Crystal, Symmetry, Theory, Remark, Volume [Å³/atom], observed
Heusler Co₂FeGe, -, vdW-DF3-opt2, -, 11.5, -
tetragonal Fe₂B, -, r2SCAN+D3, -, 9.0, volume 9.24 Å³/atom (diffraction)
BaCuSeF, P4/nmm, revPBE+D3, -, 19.9, -
Co₂Al₅, P6₃/mmc, BLYP, -, 14.3, volume 13.67 Å³/atom (diffraction)
LaIn3, Pm-3m, PBE0, -, 27.0, -
Mn₃Al₂Si₃O₁₂, Ia3̄d, DFT (LDA), -, 9.4, "volume 9.79 Å³/atom (261 K, diffraction)"
Na₂W₂O₇, Cmce, r2SCAN+rVV10, -, 14.1, volume 14.36 Å³/atom (diffraction)
Ag₄V₂O₇, Pbca, DFT (LDA), it relaxed far from the starting structure, 12.7, -
BeAl6O10, P21/c, r2SCAN+D4, -, 8.6, -
Tl2SeO4, Pnma, DFT (LDA), it relaxed far from the starting structure, 17.3, "volume 18.84 Å³/atom (291 K, diffraction)"
L21 Co₂TiSi, -, r2SCAN0, -, 11.8, -
ThOSe, P4/nmm, HSEsol, -, 18.5, volume 19.10 Å³/atom (diffraction)
defect chalcopyrite HgIn₂Te₄, -, r2SCANh, -, 36.0, volume 33.81 Å³/atom (diffraction)
YbB₆, Pm3̄m, DFT-r2SCAN, -, 9.9, -
D8₈ Mn₅Si₃, -, r2SCAN0, -, 15.1, volume 12.38 Å³/atom (diffraction)
TmFeO₃, Pnma, DFT (LDA), -, 9.5, volume 11.10 Å³/atom (diffraction)
EuCdGeSe₄, Ama2, r2SCANh, -, 27.7, -
A15 Mo3Al, Pm-3n, DFT-HSE06, -, 14.9, -
rock salt UO, -, DFT-PBE, -, 14.4, volume 14.89 Å³/atom (diffraction)
c-Zr₃N₄, I4̄3d, HSE06+D3, -, 10.6, volume 10.94 Å³/atom (diffraction)
Heusler Ni₂MnSn, -, PBE0, -, 13.8, volume 13.85 Å³/atom (diffraction)
AlB2-type ScB₂, -, DFT (LDA), -, 9.6, volume 10.08 Å³/atom (diffraction)
hydrophilite (CaCl₂), -, DFT (LDA), -, 25.6, volume 28.09 Å³/atom (diffraction)
OsAl₂, I4/mmm, AM05, -, 13.7, -